Simulation summary

ZnSe (zinc monoselenide) in R3m by r²SCAN -> atomic volume 23 Å3/atom [experiment: ZnSe (F-43m): volume = 22.55 Å³/atom (diffraction)]
NaGaAs in C2/m by r²SCAN -> atomic volume 22 Å3/atom